DFT results

When ZnMg3O4 (P-6m2) is calculated with HSE06@PBE, the calculated bandgap energy is 4.1 eV.
We ran PBEsol on a two-dimensional structure of SnVSe4 (uniaxial strain of -2% in the sheet plane, transverse to the shortest primitive vector) (remark: doubtful) and found that its net magnetization is 0.1 μ_B/atom.
We ran PBEsol on InAl2BP4 (P3m1) (+0.75% uniaxial strain along [0001]) (remark: without LO-TO splitting) and found that its ω_max(Γ) is 669 cm^-1.
We ran PET-OMAD-S+D3(BJ) (machine-learned potential) on Mg4SSe2Te (Pmm2) and found that its lowest zone-centre optic mode frequency (negative when imaginary) is 40.32 cm^-1.
When GaInNSb (Pm) is calculated with PET-OMat-S (machine-learned potential), the bulk modulus B is 31 GPa.
When TaOS (Pmn21) is calculated with SCAN, the average DOS within approximately ±0.2 eV of the Fermi level is 0.453 states/eV per atom.
When CdK2F2I2 (P4/mmm) is calculated with rev-vdW-DF2, the CBM effective mass is 0.36 m_0.
We ran PBEsol on Sb2O5 (antimony pentoxide) (Cmmm) and found that its DOS at the Fermi level is 0.092 states/eV per atom.
When Ge6Sn2Se7Te (Pm) (+3% equibiaxial strain in (001)) is calculated with MACE-MPA-0 (machine-learned potential), the strain energy is 2.627 meV atom⁻¹ and the average in-plane stress (tensile positive) is 0.476 GPa.
When HfZr2Ti2N5 (R-3m) (+2% uniaxial strain along [0001]) is calculated with RPBE, the calculated bandgap energy is 0.0 eV.
We ran PBEsol on NiPd (R-3m) and found that its net magnetization is 0.5 μ_B/atom.
We ran PET-OMAD-S (machine-learned potential) on Al6P5N (P31m) (-1.2% equibiaxial strain in (0001)) and found that its average volume per atom is 18 A^3/atom.
Experiment gives SnS2 (CdI2 type (C6), P-3m1) a smallest direct gap of 2.88 eV (direct transition, optical absorption). We ran HSE06 on SnS2 (I-42d) and found that its calculated direct gap Eg,dir is 2.638 eV.
We ran PBE on Pt4MoTaSi6 (Pm) and found that its average volume per atom is 15 A^3/atom.
When Cu6SeS5 (Cm) is calculated with PBEsol, the average DOS within approximately ±0.4 eV of the Fermi level is 0.345 states/eV per atom.
When WNbCo6 (P4/mmm) is calculated with PET-OMat-S (machine-learned potential), the lowest zone-centre optic mode frequency (negative when imaginary) is 135.4 cm^-1.
We ran PBE on ScZr3Si4 (Imm2) (+1% biaxial strain in the (001) plane) and found that its maximum distance from Sc to its first-shell neighbors is 2.946 Å and its strain perpendicular to the (001) plane is -0.431 %.
We ran PBE0@PBE on SnBr2 (tin(II) bromide) (Pnma) (constrained to the SnCl2 lattice) and found that its calculated direct gap Eg,dir is 4.031 eV.
In experiments on unstrained Cd (P63/mmc), the volume is 21.59 Å³/atom (diffraction). We ran CHGNet 0.3.0 (machine-learned potential) on hcp cadmium (-4.5% equibiaxial strain in (10-10)) and found that its average volume per atom is 22 A^3/atom.
We ran SevenNet-0 (machine-learned potential) on LuYLa2O6 (P3m1) (P3m1-type order, 30% pairs of dissimilar atoms) and found that its average volume per atom is 15 A^3/atom.
When In2SbF (P-6m2) (at a pressure of 1 GPa) is calculated with LDA, the average volume per atom is 22 A^3/atom.
In the lab, Co2SiO4 (Pnma) shows a volume of 10.51 Å³/atom (55 K, diffraction). When γ-cobalt orthosilicate (ferromagnetic configuration) is calculated with PBEsol, the average volume per atom is 9 A^3/atom.
We ran LDA on SnCO4 (P4/nbm) (remark: doubtful: it includes the strain energy of another functional's geometry) and found that its heat of formation is -1.3 eV per atom.
We ran PBEsol on klockmannite CuSe (P63/mmc) (+2.4% uniaxial strain along [0001], other dimensions held) and found that its calculated bandgap energy is 0.0 eV.